Computed values

When Al substituting for Si in ZrSiC2 (space group R3m) (1 in 7) is calculated with revTPSS (remark: doubtful: it includes the strain energy of another functional's geometry), the substitution energy is 0.72 eV.
When a (1 1 0) slab of SeZn (10.0 Å thick layer) is calculated with revPBE+D3(BJ) (remark: doubtful: it includes the strain energy of another functional's geometry), the surface energy is 0.67 J/m2. Experimentally, it has a surface energy of 0.6 J/m² ((110) face, fracture energy, fracture experiments).
We ran DFT-HSE06 on a neutral Br antisite on the Cl site in BrClNa6O2 (space group Fm-3m) (supercell size: 40 atoms) and found that its calculated widest gap near the Fermi level is 3.536 eV and its calculated gap between filled and empty levels is 3.536 eV.
When a (1 0 0) slab of ordered Mg0.2Zn0.8O (space group I-4) (14.4 Å thick layer) is calculated with DFT-PBE, the ionization energy is 5.77 eV.
When TeZn is calculated with RPBE, the bulk modulus is 44 GPa. As measured, it has a bulk modulus of 52.8 GPa (zincblende, low-temperature limit).
We ran PBE0@PBE on a (1 1 1) slab of vacancy-ordered double perovskite Cl6Rb2Sn (17.5 Å thick layer) and found that its calculated smallest direct gap is 4.765 eV. As measured, bulk Cl6Rb2Sn (Fm-3m) has an optical gap of 4.42 eV (powder, diffuse reflectance).
When a (0001) slab of hexagonal close-packed Al (11.7 Å thick layer) is calculated with DFT-PBEsol, the density of states within about 0.2 eV of the Fermi level is 0.423 states/eV per atom.
We ran DFT-PBE on an isolated sheet of AlGa5Se6 (remark: doubtful) and found that its electron affinity is 3.85 eV.
When a neutral In interstitial in chalcopyrite AgInSe2 (space group I-42d) (32-atom cell, from the pure elements) is calculated with DFT (LDA) (remark: doubtful: it includes the strain energy of another functional's geometry), the defect formation energy is 1.15 eV.
When Te-site I in 1T-PtTe2 (1 out of 18) is calculated with PBE+D3(BJ) (remark: doubtful: the average over energy may be far from the value at the Fermi level itself, and can even change the other way), the density of states within about 0.4 eV of the Fermi level is 0.414 states/eV per atom.
When the (010) surface of TaW (space group Cmmm) (6.9 Å film) is calculated with vdW-DF-cx, the density of states within about 0.2 eV of the Fermi level is 0.898 states/eV per atom.
We ran DFT-PBEsol on the (001) surface of HfTa2C3 (space group I4/mmm) (13.5 Å film) and found that its work function is 3.70 eV.
When the (110) surface of AgCuZn2 (space group P4/mmm) (6.4 Å film) is calculated with WC, the surface energy is 1.55 J/m2.
When a neutral Cu interstitial in tetragonal HfO2 (supercell size: 24 atoms) is calculated with DFT-PBEsol, the largest shift of a host atom is 0.200 Å.
We ran vdW-DF-cx on Nb-site Sb in NbS2Se2W (space group P3m1) (1 out of 4) and found that its density of states within about 0.4 eV of the Fermi level is 0.275 states/eV per atom.
When a (1 1 0) slab of CrHfN3Ti (space group I4mm) (6.5 Å thick layer) is calculated with DFT-PBEsol, the surface energy is 1.37 J/m2.